Within r2SCAN+rVV10, AlB2N3 (space group Fmm2) (at 3 GPa) is found to have a mean atomic volume of 9.4 A^3/atom.
orthorhombic FeMnPt2 (space group No. 47) was studied in PW91 (remark: not the ground state), where its density of states within about 0.2 eV of the Fermi energy equals 0.742 states/eV per atom, its average Fermi velocity equals 3.864 10⁵ m/s, its spin polarization around the Fermi energy equals -47.71 % and its largest local spin magnetic moment μ_spin equals 3.868 μ_B.
Ba2TiVS6 (space group P-3m1) was studied in PET-OMat-S (machine-learned potential), where its formation energy equals -1.51 eV per atom.
As measured, AlCl3 (C2/m) has a volume of 22.09 Å³/atom (diffraction). rhombohedral aluminium chloride (AlCl3) (space group No. 148) was studied in rVV10, where its mean atomic volume equals 22.4 A^3/atom.